First-principles data

crystal & symmetry & theory & computed band gap [eV] & expt. \\
\hline
SrWN3 & P1 & HSE06 hybrid DFT & 1.99 & - \\
ZrS3 & P21/m & HSE06 hybrid DFT & 1.94 & band gap = 1.91 eV \\
YI2Cl & C2/m & HSE06 hybrid DFT & 3.76 & - \\
lacroixite (NaAl(PO4)F) & - & HSE06 hybrid DFT & 7.75 & - \\
HgCd2Te2S & Cmc21 & G0W0 with spin-orbit coupling & 1.14 & - \\
Rb2LiNbSe4 & Fddd & GW (G0W0 from HSE06) & 3.39 & - \\
AgMg2F5 & Cmmm & HSE06 hybrid DFT & 4.82 & - \\
AsTe3 & R-3m & r2SCAN+rVV10 & 0.00 & - \\
Ge(TeO3)2 & P21/c & HSE06 hybrid DFT & 5.38 & - \\
SrS3 & Aea2 & HSE06 hybrid DFT & 2.13 & - \\
Y2(SeO3)2(SeO4) & C2/c & HSE06 hybrid DFT & 5.11 & - \\
forsterite (Mg2SiO4) & Pnma & HSE06 hybrid DFT & 6.70 & band gap = 7.8 eV (forsterite) \\